Calculated properties

| compound | space group | case | method | remark | calculated smallest direct gap [eV] | measured |
|---|---|---|---|---|---|---|
| tetragonal Li₂TlAlSe₄ | I4̄, No. 82 | -3% biaxial strain in (001), no Poisson relaxation | MN15-L | - | 2.208 | - |
| monoclinic SbNO | Cc, No. 9 | +1% biaxial strain in (001), no Poisson relaxation | DD-r2SCANH | - | 4.098 | - |
| rhombohedral YInS₂ | R3̄m, No. 166 | fixed ScInS₂ cell | hybrid DFT (HSE06) | - | 1.935 | - |
| rhombohedral Mg₇Se₃Te₄ | R3m, No. 160 | - | HISS | - | 2.981 | - |
| Ba2AuSb | Fm-3m | - | DFT-LDA | - | 0.877 | - |
| h-BN | P63/mmc | +1.2% shear strain between [11-20] and [0001] | QSGW | doubtful: the step to a band edge, which was taken from another method's bands, may not hold here | 7.355 | BN (hexagonal layered, P63/mmc): smallest direct gap = 6.36 eV (film, 300 K, photocurrent excitation spectroscopy) |
| CsBaN3O6 | R3 | on the lattice of CsCaN3O6 | r2SCAN0+SOC | - | 5.240 | - |
| monoclinic GaOCl | P2₁/m, No. 11 | - | HSE06+D3 | doubtful: it relaxed to a cell whose proportions differ from the given one's by over 8% | 3.948 | - |